Sc$_2$CoPb in No. 123; MGGAC; average v$_F$: 5.085 10⁵ m/s; spin polarization P close to the Fermi level: 3.11 %
TaCu$_2$Al in No. 123; PBEsol; average v$_F$: 5.993 10⁵ m/s; VRH shear modulus G: 71.36 GPa; Young's modulus (Voigt–Reuss–Hill average): 187.6 GPa; elastic modulus C$_{11}$: 225.7 GPa; elastic modulus C$_{12}$: 146.0 GPa; elastic modulus C$_{13}$: 143.3 GPa
HfN in P63/mmc, -2.25% uniaxial strain along [0001]; LDA (remark: doubtful); average v$_F$: 5.027 10⁵ m/s
iridium dioxide (IrO$_2$) in No. 166; MN12-L; average v$_F$: 2.400 10⁵ m/s
TiNi$_2$Pt in No. 123, -1.5% isotropic strain within the (001) plane; rSCAN; average v$_F$: 2.949 10⁵ m/s
B19 WIr, +2.4% axial strain along [001] at fixed cross-section; HSE06 (remark: doubtful); average v$_F$: 6.220 10⁵ m/s
HfAuCuIn in No. 216, at the lattice parameters of HfPdCuIn; PBEsol (remark: doubtful); average v$_F$: 7.097 10⁵ m/s
I in I4/mmm; LDA (remark: doubtful); average v$_F$: 13.71 10⁵ m/s
Cu$_3$Ag in No. 25; PBEsol (remark: doubtful); average v$_F$: 9.241 10⁵ m/s
NiCuIn$_2$ in No. 187; BEEF-vdW (remark: doubtful); average v$_F$: 5.661 10⁵ m/s
niobium monoselenide (NbSe) in No. 129; r2SCAN (remark: doubtful); average v$_F$: 3.809 10⁵ m/s
rock-salt neptunium phosphide; LDA (VWN); average v$_F$: 0.903 10⁵ m/s; spin polarization P close to the Fermi level: 86.04 %; maximum atom-resolved spin moment: 3.189 μB [expt.: ordered moment = 2.2 μB (for Np)]
NiAs-type titanium monoantimonide in No. 194; r2SCAN (remark: doubtful); average v$_F$: 2.001 10⁵ m/s
CuGaSeTe in No. 160; WC (remark: doubtful); average v$_F$: 3.807 10⁵ m/s
BaZrN2 in R-3m, +1.6% biaxial strain in the (10-10) plane, other dimensions held; PBEsol; average v$_F$: 2.995 10⁵ m/s; E$_{strain}$: 8.471 meV/atom; average of the two in-plane principal stresses (tension taken as positive): 5.682 GPa
Hf$_2$GaC in No. 160, external pressure of 8 GPa; PBEsol; average v$_F$: 5.728 10⁵ m/s
Sc$_2$ZrPd in No. 123, +1% isotropic strain within the (001) plane; LDA; average v$_F$: 2.954 10⁵ m/s
YHfPt$_2$ in No. 123; revTPSS; average v$_F$: 4.537 10⁵ m/s
ordered Al$_{0.75}$Ga$_{0.25}$ in No. 221; vdW-DF3-opt1; average v$_F$: 12.85 10⁵ m/s
MgInSnPb in No. 99; HSE06 (remark: doubtful); average v$_F$: 12.82 10⁵ m/s
LiZnIn$_2$ in No. 166; PBEsol (remark: doubtful); average v$_F$: 8.930 10⁵ m/s
titanium mononitride (TiN) in No. 194, external pressure of 1.5 GPa; MS0 (remark: doubtful); average v$_F$: 4.032 10⁵ m/s
MgPd2Ag in Fm-3m; r2SCAN (remark: doubtful); average v$_F$: 9.993 10⁵ m/s
AsTe in No. 63; rev-vdW-DF2 (remark: doubtful); average v$_F$: 11.12 10⁵ m/s